DFT results

| Crystal | Symmetry | System | Method | Remark | Result | expt. |
|---|---|---|---|---|---|---|
| Cu1 Pd1 Sr1 Zn1 | R3m | - | DFT-HSE06 | - | mean atomic volume 22.0 Å^3/atom | - |
| C<sub>7</sub>H<sub>9</sub>NO<sub>2</sub>S | P1 | under biaxial strain of +1.5% in the (100) plane, other dimensions fixed | r2SCAN+D3(BJ) | doubtful | effective mass of electrons 2.56 mₑ | - |
| Ba2PbTiO6 | Fm-3m | - | DFT-PBEsol | doubtful | hole effective mass (harmonic mean over directions) 1.161 mₑ | - |
| Ce1 O1 Ru1 Sb1 | P4/nmm | keeping the CeRuAsO lattice | DFT-HSE06 | - | calculated energy gap 0.00 eV | - |
| Co1 Cu1 F6 Rh1 | P312 | UUD spin structure | LDA+U | - | net magnetic moment μ 0.11 μB/atom | - |
| Al3 Ga3 N2 P4 | P3m1 | under biaxial strain of -3.6% in the (11-20) plane, other dimensions fixed | PET-OMat-S+D3(BJ) (machine-learned potential) | - | strain energy 37.17 meV per atom; average in-plane stress (σ<sub>xx</sub> + σ<sub>yy</sub>)/2 (tensile > 0) -10.66 GPa | - |
| Br4 Na2 Zn1 | Cmmm | under biaxial strain of +2% in the (001) plane, other dimensions fixed | DFT-HSE06 | - | average nearest-neighbor distance ⟨d<sub>NN</sub>⟩ 2.751 Å; smallest first-neighbour distance of bromine 2.640 Å; longest Br–X distance (X = first-shell neighbor) 3.014 Å | - |
| Cd2 Hg1 S1 Se2 | Cm | - | DFT-HSE06 | - | bulk modulus K 53 GPa | - |
| Cd1 Pb2 S2 Se1 | C2/m | - | DFT-r2SCAN | doubtful | effective mass of electrons 0.20 mₑ | - |
| Ga1 La1 O4 Sr1 | I4mm | - | DFT-PBEsol | - | ΔH<sub>f</sub> -2.81 eV atom⁻¹ | - |
| Ca1 Cl6 In2 Sr1 | R3 | - | PET-OMAD-S (machine-learned potential) | - | minimum optical phonon frequency ω<sub>min</sub> at the Γ point (imaginary modes negative) 46.96 cm^-1 | - |
| Hf1 Te6 Ti2 | P-31m | P-31m-type order, 33% pairs of dissimilar atoms | rev-vdW-DF2 | - | electronic density of states near the Fermi level (within about 0.4 eV) 0.499 states/eV per atom; energy relative to the P-31m ordering with 67% unlike pairs -0.526 meV per atom | - |
| As2S2Se | R3m | +0.5% biaxial strain in the (0001) plane | rev-vdW-DF2 | - | strain energy 0.412 meV per atom; average in-plane stress (σ<sub>xx</sub> + σ<sub>yy</sub>)/2 (tensile > 0) 0.650 GPa | - |
| C<sub>4</sub>H<sub>9</sub>PO<sub>4</sub>Se | Pc | - | HSE06+D3 | - | ⟨d⟩ from the Se site to its 2 NNs 1.936 Å | - |
| C<sub>6</sub>H<sub>2</sub>F<sub>4</sub>O<sub>2</sub> | P2<sub>1</sub>/c | - | PBEsol+D3(BJ) | doubtful | hole effective mass (harmonic mean over directions) 8.064 mₑ | - |
| hexagonal La2O3 | P-3m1 | +1.2% shear strain between [0001] and [1-100] | HSE06+BSE | doubtful | ground-state direct-exciton binding energy 0.475 eV; refractive index n at 589 nm with electron-hole interaction 2.201 | unstrained La2O3 (P-3m1): refractive index = 1.89 (at 2000 nm) |
| In6Al2P3As5 | R3m | - | PET-OMat-S (machine-learned potential) | - | Voigt–Reuss–Hill shear modulus 29.74 GPa; isotropic Young's modulus in the Voigt–Reuss–Hill (VRH) scheme 75.76 GPa; elastic tensor component C<sub>11</sub> 99.62 GPa; elastic tensor component C<sub>12</sub> 36.17 GPa; elastic tensor component C<sub>13</sub> 29.76 GPa; elastic tensor component C<sub>33</sub> 111.9 GPa | - |
| C15 ZrCr<sub>2</sub> | Fd-3m | - | DFT-r2SCAN | - | density 7.268 g/cc; average nearest-neighbor distance ⟨d<sub>NN</sub>⟩ 2.652 Å; unit cell dimension a 7.093 Å; ⟨d⟩ from the Cr site to its 6 NNs 2.508 Å | a = 7.207 Å (C15 Cu2Mg type, high-temperature phase); ZrCr2 (phase not stated): density = 6.8 g/cm³ |
| calcite-type FeBO<sub>3</sub> | R-3c | uniaxial strain ε = -1% along [0001] | SevenNet-0 (machine-learned potential) | - | strain energy 0.440 meV per atom; σ (uniaxial, tension positive) -1.513 GPa | - |
| Al1 Ni1 Sn1 | F-43m | - | DFT-PBEsol | - | ΔH<sub>f</sub> -0.39 eV atom⁻¹ | - |
| C2 Mn1 W1 | P6<sub>3</sub>/mmc | - | DFT-PBEsol | - | density 11.89 g/cc; average nearest-neighbor distance ⟨d<sub>NN</sub>⟩ 2.076 Å; unit cell dimension a 2.818 Å; c-axis length 10.67 Å; ⟨d⟩ from the C site to its 6 NNs 2.105 Å | - |
| TiAl2 | Cmmm | at 6 GPa | EAM (force field) | - | mean atomic volume 16.0 Å^3/atom | TiAl2 (Cmmm) at ambient pressure: volume = 16.09 Å³/atom (diffraction) |
| B31 NiSi | - | strained +4.5% in shear between [001] and [010] | DFT-PBEsol | - | electronic density of states near the Fermi level (within about 0.2 eV) 0.273 states/eV per atom; strain energy 8.713 meV per atom; tangential stress 5.171 GPa | - |
| Ge2 Ru1 | P4/mmm | - | DFT-PBEsol | - | bulk modulus K 148 GPa | - |